Computed values

beta-HgI2 (external pressure of 1 GPa) was studied in DD-PBE0, where its calculated smallest direct gap equals 3.260 eV. As measured, HgI2 (P42/nmc) at ambient pressure has a band gap of 2.13 eV.
La2AlSbTe6 (space group #8) was studied in rVV10 (remark: without LO-TO splitting), where its highest-frequency Γ mode without LO–TO splitting equals 269 cm^-1.
Within PBE0, ordered Cu2ZnSiSe2.5S1.5 (space group #1) (applied [001]–[100] shear of +2.25%) is found to have a calculated E_gap of 2.78 eV.
Within HSE06+D3(BJ), Sc2SiGeSe6 (space group R3) (-3% biaxial strain in the (0001) plane) is found to have a calculated smallest direct gap of 1.915 eV, an energy relative to the unstrained structure of 17.76 meV atom⁻¹ and a mean in-plane stress σ∥ (positive = tensile) of -4.269 GPa.
the Ir-Cu-Pt compound Ir2CuPt (space group #225) was studied in r²SCAN+D3(BJ), where its E_f equals 0.35 eV per atom.
Within MACE-MPA-0 (machine-learned potential), the Mo-W-Al compound Mo4W3Al (space group #47) is found to have a volume of 15.7 Å³ per atom.
Within r2SCAN meta-GGA, Ba6S5Te (space group C2/m) (+6.75% shear strain between [001] and [010]) is found to have an energy relative to the unstrained structure of 11.91 meV atom⁻¹ and a shear stress of 1.617 GPa.
chalcopyrite MgGeP2 was studied in r2SCAN meta-GGA, where its E_f equals -0.40 eV per atom.
Within evGW0@PBEsol, AuNCO (space group #63) (in the AgNCO lattice) is found to have a calculated E_gap of 1.82 eV.
HgIn2Se2Te2 (space group #5) was studied in r2SCAN meta-GGA, where its lowest zone-center optical phonon frequency (negative if imaginary) equals 35.55 cm^-1.
the scandium hafnium aluminum carbide Sc2HfAlC (space group #123) was studied in DFT (PBEsol), where its electronic density of states near the Fermi level (within about 0.2 eV) equals 0.383 states/eV per atom, its GH equals 97.79 GPa, its Young's modulus (Voigt–Reuss–Hill average) equals 232.0 GPa, its c11 equals 263.0 GPa, its c12 equals 39.98 GPa and its c13 equals 47.32 GPa.
Al6N2P3As (space group P3m1) was studied in HSE06 hybrid DFT, where its calculated E_gap equals 0.20 eV.